Calculated properties

formula & symmetry & case & theory & remark & result & experiment \\
\hline
Cu3AgBr4 & P-43m & - & GGA-PBEsol & - & hole mass (harmonic mean over directions) 0.366 m_e; shear modulus (Hill average) 7.78 GPa; Young's modulus (Hill average) 22.17 GPa; elastic constant C11 56.04 GPa; elastic constant C12 45.98 GPa & - \\
ZnSO4 & #216 & - & GGA-PBEsol & - & Poisson's ratio (Hill average) 0.444; longitudinal speed of sound in a polycrystal 6.277 km/s; transverse speed of sound in a polycrystal 1.992 km/s; elastic Debye temperature 250.1 K & - \\
La2Ag4PbGa & R-3m & +5.4% shear strain between [1-100] and [0001] & LDA & - & mean distance to the nearest neighbour 2.903 Å; shortest distance from Pb to its first shell of neighbours 3.103 Å; longest distance from Pb to its first shell of neighbours 3.496 Å & - \\
wurtzite AlP & P63mc & - & GGA-PBE & - & elastic constant C33 168.9 GPa; elastic constant C44 37.59 GPa; Poisson's ratio (Hill average) 0.267; Vickers hardness (empirical estimate) 6.892 GPa; longitudinal speed of sound in a polycrystal 7.891 km/s; transverse speed of sound in a polycrystal 4.448 km/s & AlP (zincblende, F-43m): Vickers hardness = 9.4 GPa \\
Ga4N3P & P-43m & on the lattice of Al4N3P & r²SCAN & - & lowest optical phonon at the zone centre (negative if imaginary) 156.1 cm⁻¹ & - \\
FeVAs2 & P-3m1 & - & PET-OMat-S (machine-learned potential) & - & elastic constant C44 138.6 GPa; Poisson's ratio (Hill average) 0.309; longitudinal speed of sound in a polycrystal 5.299 km/s; transverse speed of sound in a polycrystal 2.784 km/s; elastic Debye temperature 376.5 K & - \\
Mn6TaPtN2 & #123 & - & GGA-PBE & doubtful & density 10.62 g/cm³; mean distance to the nearest neighbour 2.074 Å; lattice constant a 3.798 Å; lattice constant c 7.952 Å; mean distance from the Ta site to its 12 nearest neighbours 2.674 Å & - \\
wurtzite-derived MgGeN2 & - & +3% strain along [010], no Poisson relaxation & GGA-PBE & - & calculated band gap 2.59 eV & MgGeN2 (Pna21): band gap = 4.28 eV (film, optical transmittance) \\